{"formula": "orthorhombic CaO3Zr", "xc": "r2SCAN0", "electronic contribution to the dielectric constant": 3.82, "lowest optical phonon frequency ω_opt(Γ) [1/cm]": 96, "highest optical phonon frequency for q → 0 including the nonanalytic term [1/cm]": 798}
{"formula": "NdTh2N3", "sg": "Fddd", "case": "(010) surface", "xc": "RPBE", "C adsorption energy (RPBE) [eV]": 2.23}
{"formula": "monoclinic AlBi8In3Nb4O28", "sg": "P2/m, #10", "xc": "HSE06 hybrid DFT", "magnetic moment [Bohr magnetons per atom]": 0.00}
{"formula": "tetragonal DyIn5Pd", "sg": "P4/mmm, #123", "case": "(113) surface", "xc": "r2SCAN meta-GGA", "vacuum work function [eV]": 4.04}
{"formula": "alpha-SrSiO3", "sg": "C2/c", "case": "(10-1) surface, against: InP", "xc": "r2SCAN meta-GGA", "ionisation potential from a semi-local functional [eV]": 7.20, "semi-local DFT electron affinity (EA) [eV]": 1.87}
{"formula": "monoclinic Ag2GaInSe2Te2", "sg": "C2, #5", "xc": "r2SCAN+rVV10", "highest hole effective mass in any crystal direction [m0]": 0.79, "energy separation between the highest and second-highest valence bands at the VBM k-point [eV]": 0.03, "minimum energy spacing between the highest and second-highest valence bands near the band edge [eV]": 0.02, "energy separation between the VBM and the opposite-spin valence band edge [eV]": 0.00}
{"formula": "tetragonal AlSi2Zr2", "sg": "P4/mbm, #127", "case": "(211) surface", "xc": "r2SCAN meta-GGA", "E_surf [J/m²]": 1.38}
{"formula": "hexagonal BO3Tl3", "sg": "P63/m, #176", "xc": "DD-r2SCANH with spin-orbit coupling", "Eg^dir − Eg (DD-r2SCANH) [eV]": 0.21}
{"formula": "tetragonal CsI2", "sg": "I4/mmm, #139", "case": "(001) surface", "xc": "r2SCAN+rVV10", "E_surf [J/m²]": 0.13}
{"formula": "tetragonal Al5Ti4Zn", "sg": "P4/m, #83", "xc": "r2SCAN meta-GGA", "mean atomic volume [A^3/atom]": 15.8}
{"formula": "hexagonal CuGeSe7Y3", "sg": "P63, #173", "xc": "DD-r2SCANH with spin-orbit coupling", "calculated band-gap energy [eV]": 2.08}
{"formula": "monoclinic BLa2Pt4", "sg": "P21/m, #11", "case": "(011) surface", "xc": "GGA-PBEsol", "vacuum work function [eV]": 3.82}
{"formula": "orthorhombic NiPr3", "sg": "Pnma, #62", "case": "(010) surface", "xc": "r2SCAN meta-GGA", "r2SCAN molecular adsorption energy of H2O [eV]": -0.88}
{"formula": "monoclinic C2TiZr", "sg": "C2/m, #12", "case": "NM calculation", "xc": "r2SCAN meta-GGA", "ρ_calc [g/cm³]": 5.80, "atomisation energy per atom [eV per atom]": 7.31, "N(EF) [per eV per atom]": 0.132}
{"formula": "tetradymite-type Sb2Te2Se", "sg": "R-3m", "xc": "r2SCAN+D4", "K0 [GPa]": 28, "expt.": "bulk modulus 44 GPa (powder, high-pressure X-ray diffraction)"}
{"formula": "tetragonal CrFeMgO4", "sg": "P4122, #91", "xc": "r2SCANh", "calculated minimum direct energy gap [eV]": 2.74, "ρ_calc [g/cm³]": 4.56, "energy relative to competing phases [meV/atom]": -3}
{"formula": "monoclinic N3Sr2Ta", "sg": "C2/c, #15", "xc": "r2SCANh", "calculated band-gap energy [eV]": 3.53}
{"formula": "Sc2Mg2N", "sg": "P-3m1", "xc": "r2SCAN meta-GGA", "ΔEf [eV per atom]": -0.86}
{"formula": "CaHf3N4", "sg": "P63/mmc", "case": "(0001) surface", "xc": "GGA-PBEsol", "vacuum work function [eV]": 3.13}
{"formula": "Sc2InHf2N3", "sg": "P63/mmc", "case": "(0001) surface", "xc": "r2SCAN meta-GGA", "E_surf [J/m²]": 1.60}
{"formula": "hexagonal IrMg2Si", "sg": "P63/mmc, #194", "xc": "DFT-LDA", "ρ_calc [g/cm³]": 6.96, "energy relative to competing phases [meV/atom]": -73, "N(EF) [per eV per atom]": 0.20}
{"formula": "Ba3Sb2O", "sg": "Pbam", "case": "(010) surface", "xc": "HSE06, as a correction to r2SCAN+rVV10", "IP (HSE06) [eV]": 1.93, "HSE06 electron affinity of the most stable surface [eV]": 0.98}
{"formula": "rhombohedral HfNi6Si4", "sg": "R-3m, #166", "case": "(02-21) surface", "xc": "r2SCAN meta-GGA", "r2SCAN molecular adsorption energy of NH3 [eV]": -1.50}
{"formula": "L12 CuPt3", "sg": "Pm-3m, #221", "xc": "r2SCAN meta-GGA", "K0 [GPa]": 246}